When LaAlO3 (Pm-3m) is measured, a = 3.79 Å (perovskite, cubic perovskite cell). When LaAlO3 (perovskite, R-3c) is measured, the density is 6.532 g/cm³ (from unit-cell volume).
Task: estimate the DFT (PBEsol) result for cubic LAO.
Answer: a-axis lattice constant 3.774 Å, crystal density 6.606 g cm⁻³ and average nearest-neighbour interatomic distance 2.043 Å

Task: estimate the DFT (PBEsol) result for CaSb2TiS6 (R3).
Answer: computed energy band gap 0.67 eV

Task: estimate the DFT (PBEsol) result for FePtCo₆ (P4/mmm, #123) (under +1.8% shear between [001] and [100]).
Answer: average nearest-neighbour interatomic distance 2.458 Å, smallest first-neighbour distance of cobalt 2.438 Å and longest Co bond length in the first coordination shell 2.574 Å

When SrWO4 (scheelite, I41/a) at ambient pressure is measured, a = 5.417, c = 11.951 Å. When SrWO4 (tetragonal, I41/a) at ambient pressure is measured, the density is 6.372 g/cm³ (X-ray).
Q: What does DFT (r2SCAN) give for strontium tungstate (SrWO₄) (I4₁/a, #88) (under 6 GPa pressure)?
A: The a-axis lattice constant is 5.328 Å, the unit cell dimension c is 11.56 Å, the crystal density is 6.787 g cm⁻³ and the average nearest-neighbour interatomic distance is 1.902 Å.

Task: estimate the MACE-MPA-0 (machine-learned potential) result for SrPbTi₂O₆ (I4mm, #107).
Answer: lowest q = 0 optical phonon frequency ν_opt (minus sign if imaginary) 39.66 cm⁻¹

Task: estimate the MACE-MPA-0 (machine-learned potential) result for PbHgS₂ (P3m1, #156).
Answer: c11 44.07 GPa, c12 23.02 GPa, c13 22.61 GPa, c33 38.92 GPa and c44 -6.98 GPa

Q: What does DFT (PBE) give for Zr₂CrB₂ (P4/mbm, #127) ((001)-plane biaxial strain: +3%) (remark: not the ground state)?
A: The total magnetic moment per atom is 0.20 μ_B/atom.

Task: estimate the PBE+D3(BJ) result for VSSe (P-6m2).
Answer: average volume per atom 17.7 Å³/atom

Task: estimate the DFT (PBEsol) result for SnSi9 (I-4).
Answer: ΔEf 0.04 eV atom⁻¹

Experiment gives Co2Te3O8 (C2/c) a = 12.69, b = 5.211, c = 11.632 Å (single crystal, single-crystal X-ray diffraction, on the paper's own axes).
Task: estimate the DFT (PBEsol) result for Co₂Te₃O₈ (C2/c, #15).
Answer: crystal density 5.792 g cm⁻³, average nearest-neighbour interatomic distance 1.948 Å, a-axis lattice constant 12.54 Å, b 5.122 Å, unit cell dimension c 11.35 Å and β (conventional cell) 98.63 °

Task: estimate the DFT (PBE) result for InGaAlAs3 (P3m1) (remark: doubtful).
Answer: c44 29.67 GPa, Voigt-Reuss-Hill Poisson ratio ν_VRH 0.261, empirical Vickers hardness estimate 4.745 GPa, isotropic aggregate VP 4.552 km/s, S-wave velocity of the polycrystalline material 2.589 km/s and θD from elastic constants 290.1 K

Q: What does DFT (LDA) give for Al₄P₃As (I4̄2m, #121)?
A: The electron effective mass m* is 0.30 m0.

Q: What does r²SCAN+rVV10 give for CdHgSTe (P3m1) (-2% biaxial strain in the (0001) plane)?
A: The average volume per atom is 29.4 Å³/atom.

Task: estimate the PW91 result for CsCl-type RuSi (Pm-3m) (-1.5% biaxial strain in the (110) plane).
Answer: average volume per atom 12.5 Å³/atom

Q: What does DFT (PBEsol) give for RuCoAl2 (P4/mmm) (+4.5% shear strain between [110] and [001])?
A: The DOS within ~0.2 eV of EF is 0.585 states/eV per atom, the mean magnitude of the group velocity on the Fermi surface is 3.820 10⁵ m/s, the strain energy per atom is 10.31 meV per atom and the shearing stress is 5.997 GPa.

Task: estimate the DFT (PBEsol) result for nickel antimonide (NiSb) (P6₃/mmc, #194) (initial structure: wurtzite).
Answer: DOS within ~0.2 eV of EF 0.699 states/eV per atom, mean magnitude of the group velocity on the Fermi surface 5.564 10⁵ m/s and ΔE (vs. P63/mmc phase) 375.0 meV per atom